When rock-salt ZnO [Fm-3m] is calculated with r2SCAN+U, the formation energy is -1.61 eV/atom. In experiments on ZnO (zincite, P63mc), the formation enthalpy is -348.28 kJ/mol (298 K).

We ran r2SCAN+rVV10 on Hg2Zr [I4/mmm] and found that its formation energy is -0.20 eV/atom.

When YbNi [Pm-3m] is calculated with r2SCAN+rVV10, the formation energy is -0.19 eV/atom. Measurements on YbNi (Pnma) find a formation enthalpy of -56 kJ/mol (direct reaction calorimetry).

When cuprite-type Ag2O is calculated with DFT (r2SCAN), the formation energy is -0.15 eV/atom. In the lab, it shows a formation enthalpy of -31.05 kJ/mol (298.15 K).

When Ni2AlGe2 [P-3m1] is calculated with DFT (r2SCAN), the formation energy is -0.23 eV/atom.

When CsCuMg2Te3 [Ama2] is calculated with r2SCAN+rVV10, the formation energy is -0.85 eV/atom.

We ran DFT (r2SCAN) on HNi5Pa [F-43m] and found that its formation energy is -0.24 eV/atom.

When PaRhSn [F-43m] is calculated with DFT-PBEsol, the formation energy is -0.61 eV/atom.

We ran r2SCAN+rVV10 on CdCrO4 [Pmn21] and found that its formation energy is -1.70 eV/atom.

We ran DFT (r2SCAN) on AlCuO2 [R-3m] and found that its formation energy is -2.01 eV/atom.

When RbHgBr3 [Pnma] is calculated with r2SCAN+rVV10, the formation energy is -1.14 eV/atom.

When Al [P-3m1] is calculated with DFT (r2SCAN), the formation energy is 0.01 eV/atom.

We ran r2SCAN+rVV10 on TlAgCdSe2 [I-4m2] and found that its formation energy is -0.43 eV/atom.

We ran r2SCAN+rVV10 on BrCs2F2H [P4/mmm] and found that its formation energy is -2.30 eV/atom.

When r-BN [R3m] is calculated with optB86b-vdW, the formation energy is -1.35 eV/atom. Measurements on it find a formation enthalpy of -247.6 kJ/mol (r-BN (rhombohedral), 298 K, derived from measured w-BN to r-BN transformation enthalpy, transformation enthalpy calorimetry).

We ran r2SCAN+rVV10 on As2IKO3 [R3m] and found that its formation energy is -1.44 eV/atom.

We ran HSE06+D3 on AgRbTe [Pnma] and found that its formation energy is -0.74 eV/atom.

When Br2Ge3I2Te [C2] is calculated with r2SCAN+rVV10, the formation energy is -0.31 eV/atom.

When BaS2Sn [P21/c] is calculated with DFT (r2SCAN), the formation energy is -1.51 eV/atom.

When BLi5Pt3 [P-62m] is calculated with DFT (r2SCAN), the formation energy is -0.54 eV/atom.

We ran r2SCAN+rVV10 on CaInTeI2 [P-3m1] and found that its formation energy is -1.28 eV/atom.

We ran DFT (r2SCAN) on Ba4Sb2O [P4/nmm] and found that its formation energy is -1.79 eV/atom.

We ran DFT (r2SCAN) on Ba2Ge3Pt [Imm2] and found that its formation energy is -0.71 eV/atom.

When Br6Hf3Se2 [P2/m] is calculated with rev-vdW-DF2, the formation energy is -1.25 eV/atom.